{"compound": "MoSSe", "system": "2D slab", "method": "GGA-PBEsol", "calculated band gap [eV]": 1.71}
{"compound": "K2CaC2O6", "space_group": "R-3m", "system": "(10-10) in-plane biaxial strain of -3%", "method": "GGA-PBEsol", "lattice constant a [Å]": 5.415, "lattice constant c [Å]": 17.46, "density [g/cm³]": 2.748, "mean distance to the nearest neighbour [Å]": 1.645, "shortest distance from K to its first shell of neighbours [Å]": 2.739, "longest distance from K to its first shell of neighbours [Å]": 3.006, "measured": "unstrained K2CaC2O6 (R-3m): a = 5.38, c = 18.12 Å (X-ray diffraction); unstrained K2CaC2O6 (buetschliite, R-3m): density 2.61 g/cm³"}
{"compound": "TiNb2N3", "space_group": "I4/mmm", "system": "[110] axis strained by +2%, remaining dimensions unchanged", "method": "GGA-PBE", "density of states within about 0.2 eV of the Fermi level [states/eV per atom]": 0.491, "energy relative to the unstrained cell [meV/atom]": 7.803, "uniaxial stress, positive in tension [GPa]": 11.54}
{"compound": "Li2V3WO8", "space_group": "C2/c", "method": "PBE+U", "lattice constant a [Å]": 10.62, "lattice constant b [Å]": 6.017, "lattice constant c [Å]": 10.54, "β of the conventional cell [°]": 109.5}
{"compound": "D019 V3Sn", "space_group": "P6_3/mmc", "system": "4 GPa", "method": "DFT-LDA", "volume [Å³/atom]": 14.3, "measured": "V3Sn (P63/mmc) at ambient pressure: volume 15.99 Å³/atom (diffraction)"}
{"compound": "LuIn3", "space_group": "Pm-3m", "method": "GGA-PBEsol", "density of states within about 0.2 eV of the Fermi level [states/eV per atom]": 0.421}
{"compound": "Mg4SSeTe2", "space_group": "R3m", "method": "GGA-PBEsol", "hole mass (harmonic mean over directions) [m_e]": 0.475}
{"compound": "FeB-type hafnium monosilicide", "system": "(100)-plane biaxial strain: +2.4%, cell clamped out of plane", "method": "GGA-PBEsol", "remark": "doubtful", "energy relative to the unstrained cell [meV/atom]": 21.22}
{"compound": "indium bismuthide", "space_group": "R-3m", "method": "r²SCAN", "formation energy [eV/atom]": 0.13}
{"compound": "MnPdPtNi", "space_group": "Pmmm", "method": "MACE-MPA-0 (machine-learned potential)", "formation energy [eV/atom]": -0.26}
{"compound": "Ba2CaWS6", "space_group": "I4/m", "system": "(001) in-plane biaxial strain of -2%", "method": "GGA-PBEsol", "strain normal to the (001) plane [%]": 1.505}
{"compound": "TaNbW2S4Se4", "space_group": "P-6m2", "method": "GFN1-xTB (tight binding)", "remark": "without LO-TO splitting", "highest zone-center phonon frequency [cm-1]": 358}
{"compound": "Li8PtO6", "space_group": "R-3", "system": "at 5 GPa", "method": "GGA-PBEsol", "remark": "without LO-TO splitting", "highest zone-center phonon frequency [cm-1]": 706}
{"compound": "In4ScAlN6", "space_group": "P3m1", "system": "5 GPa", "method": "PET-OMat-S (machine-learned potential)", "remark": "without LO-TO splitting", "highest zone-center phonon frequency [cm-1]": 744}
{"compound": "CoNiSi4", "space_group": "P4/mmm", "method": "PET-MAD-S 1.6 (machine-learned potential)", "remark": "without LO-TO splitting", "highest zone-center phonon frequency [cm-1]": 402}
{"compound": "Ag2In2Si", "space_group": "Cm", "system": "at 16 GPa", "method": "GGA-PBE", "density of states within about 0.2 eV of the Fermi level [states/eV per atom]": 0.324}
{"compound": "TaSi4C2Ge3", "space_group": "R3m", "method": "vdW-DF", "remark": "doubtful: it includes the strain energy of another functional's geometry", "formation energy [eV/atom]": 0.33}
{"compound": "HfTi5N6", "space_group": "P-6m2", "method": "PET-MAD-S 1.6 (machine-learned potential)", "elastic constant C44 [GPa]": 147.7}
{"compound": "indium monoselenide", "system": "2D slab, under an in-plane biaxial strain of +4.8%", "method": "vdW-DF-C09", "mean electron effective mass [m_e]": 0.17}
{"compound": "Cd5S4Se", "space_group": "Cm", "system": "(010)-plane biaxial strain: +3%, cell clamped out of plane", "method": "r²SCAN", "remark": "doubtful", "energy relative to the unstrained cell [meV/atom]": 16.86}
{"compound": "ZrTiSn2S8", "space_group": "C2/m", "method": "BLYP", "remark": "doubtful: it includes the strain energy of another functional's geometry", "formation energy [eV/atom]": -0.77}
{"compound": "bismuth sodium titanate", "space_group": "P4mm", "method": "SevenNet-l3i5+D3(BJ) (machine-learned potential)", "bulk modulus [GPa]": 74}
{"compound": "BiSbSeTe2", "space_group": "P2/m", "method": "PBE+D3(BJ)", "formation energy [eV/atom]": -0.25}
{"compound": "CdZnW2O8", "space_group": "P2", "system": "-0.8% uniaxial strain along [001]", "method": "GGA-PBE", "energy relative to the unstrained cell [meV/atom]": 0.380, "uniaxial stress, positive in tension [GPa]": -1.208}
{"compound": "SnPtS4", "space_group": "P3m1", "system": "(0001) in-plane biaxial strain of +0.8%", "method": "PBE+D3(BJ)", "remark": "without LO-TO splitting", "highest zone-center phonon frequency [cm-1]": 346}
{"compound": "HfSnTe4", "space_group": "P4/mmm", "system": "1 GPa", "method": "DFT-LDA", "density of states within about 0.2 eV of the Fermi level [states/eV per atom]": 0.629}
{"compound": "cadmium telluride", "system": "(001) in-plane biaxial strain of -1%", "method": "Stillinger-Weber (force field)", "remark": "without LO-TO splitting", "highest zone-center phonon frequency [cm-1]": 206, "measured": "unstrained CdTe (F-43m): highest zone-centre phonon 141 cm⁻¹ (Raman scattering)"}
{"compound": "CsCl-type ruthenium monosilicide", "space_group": "Pm-3m", "system": "[110] axis strained by -3%, remaining dimensions unchanged", "method": "GGA-PBEsol", "remark": "doubtful", "density of states within about 0.2 eV of the Fermi level [states/eV per atom]": 0.118}
{"compound": "CsLiNb2O6", "space_group": "R3m", "method": "GGA-PBE", "density [g/cm³]": 4.913, "mean distance to the nearest neighbour [Å]": 1.986, "lattice constant a [Å]": 5.790, "lattice constant c [Å]": 14.73, "mean distance from the Cs site to its 12 nearest neighbours [Å]": 2.941}
{"compound": "VW2N3", "space_group": "R32", "method": "SevenNet-l3i5 (machine-learned potential)", "volume [Å³/atom]": 9.9}
{"compound": "silicon diselenide", "space_group": "I-42d", "system": "using the SiS2 cell parameters", "method": "HSE06@PBE", "calculated band gap [eV]": 2.12, "measured": "unstrained SiSe2 (phase not stated): band gap 2.4 eV"}
{"compound": "Fe6CoPt", "space_group": "P4/mmm", "method": "EAM (force field)", "lowest optical phonon at the zone centre (negative if imaginary) [cm⁻¹]": 102.1}